Compound, Symmetry, System, Functional, Theoretical band-gap energy [eV], experiment
Ba2InO3Br, P4/nmm, under biaxial strain of -2% in the (001) plane, r²SCAN, 2.60, -
PtTe, R-3m, -2.4% uniaxial strain parallel to [1-100], vdW-DF3-opt1, 0.00, "unstrained PtTe (R-3m): band gap 0 eV (a metal, no gap)"
LaPtBi, F-43m, constrained to the ScPtBi lattice, HSE, 1.06, -
B4 ZnO, -, under biaxial strain of +1.2% in the (10-10) plane, DD-r2SCANH, 3.23, unstrained ZnO (P63mc): band gap 3.34 eV